Calculated properties

1. Sr2TaNbO7 (Cm): PBEsol (remark: without LO-TO splitting) highest Γ-point phonon frequency 863 cm⁻¹
2. Hf2MnVPt4 (Cmmm): r2SCAN (remark: without LO-TO splitting) highest Γ-point phonon frequency 226 cm⁻¹
3. α-lithium aluminum oxide: PBEsol (remark: without LO-TO splitting) highest Γ-point phonon frequency 714 cm⁻¹
4. ordered CuIn0.5Al0.5Se2 (I-4): LDA (remark: without LO-TO splitting) highest Γ-point phonon frequency 345 cm⁻¹
5. ZnGaAlS2O2 (C2): r2SCAN (remark: without LO-TO splitting) highest Γ-point phonon frequency 705 cm⁻¹
6. RbAgBr2 (P4/nmm): r2SCAN+D3(BJ)-ATM (remark: without LO-TO splitting) highest Γ-point phonon frequency 170 cm⁻¹
7. zinc metastannate (ZnSnO3) (Amm2): HSE06 (remark: without LO-TO splitting) highest Γ-point phonon frequency 765 cm⁻¹
8. galena (lead(II) sulfide): PBEsol (remark: without LO-TO splitting) highest Γ-point phonon frequency 68 cm⁻¹; vs experiment: highest zone-centre phonon = 65.04 cm⁻¹ (300 K, zone-centre TO phonon)
9. Mn2N (P63/mmc): HISS (remark: without LO-TO splitting) highest Γ-point phonon frequency 662 cm⁻¹
10. Fr2MoOI5 (I4mm), -1.5% uniaxial strain along [110]: r2SCAN (remark: not the ground state; without LO-TO splitting) highest Γ-point phonon frequency 983 cm⁻¹
11. Mg2ScZn6 (P6/mmm): PBEsol (remark: without LO-TO splitting) highest Γ-point phonon frequency 217 cm⁻¹
12. Sn2HfGeN4 (Cm): SevenNet-0 (machine-learned potential) (remark: without LO-TO splitting) highest Γ-point phonon frequency 698 cm⁻¹
13. La2Ag4ZnIn3 (Amm2), +6.75% shear strain between [100] and [010]: PBEsol (remark: without LO-TO splitting) highest Γ-point phonon frequency 230 cm⁻¹
14. K2Li2TiTe4 (C222): r2SCAN+D3(BJ)-ATM (remark: without LO-TO splitting) highest Γ-point phonon frequency 399 cm⁻¹
15. zinc telluride (ZnTe) (P6_422), +1.2% biaxial strain in the (11-20) plane: BEEF-vdW (remark: without LO-TO splitting) highest Γ-point phonon frequency 168 cm⁻¹; vs experiment: unstrained ZnTe (F-43m): highest zone-centre phonon = 176.8 cm⁻¹ (inelastic neutron scattering at room temperature)
16. B2NP (P-4m2): r2SCAN (remark: without LO-TO splitting) highest Γ-point phonon frequency 987 cm⁻¹
17. Sr3GeO (Pm-3m), on the lattice of Ca3GeO: r2SCAN (remark: without LO-TO splitting) highest Γ-point phonon frequency 414 cm⁻¹
18. GaAl2P2Sb (Imm2): r2SCAN (remark: without LO-TO splitting) highest Γ-point phonon frequency 416 cm⁻¹
19. CdSiAsP (I2_12_12_1): r2SCAN (remark: without LO-TO splitting) highest Γ-point phonon frequency 461 cm⁻¹
20. 8H-zinc sulphide (P6_3mc): r2SCAN (remark: without LO-TO splitting) highest Γ-point phonon frequency 342 cm⁻¹; vs experiment: ZnS (F-43m): highest zone-centre phonon = 277 cm⁻¹ (Raman scattering at room temperature)
21. BaSrSeSO8 (P3m1): PBEsol (remark: without LO-TO splitting) highest Γ-point phonon frequency 1140 cm⁻¹
22. Sc2Zr2FeRuCo2 (I4mm): PET-OMat-S (machine-learned potential) (remark: without LO-TO splitting) highest Γ-point phonon frequency 299 cm⁻¹
23. Zr4Sc2C3 (C2/m): HSE06 (remark: without LO-TO splitting) highest Γ-point phonon frequency 587 cm⁻¹
24. KTlI2 (R3m): SG4 (remark: without LO-TO splitting) highest Γ-point phonon frequency 106 cm⁻¹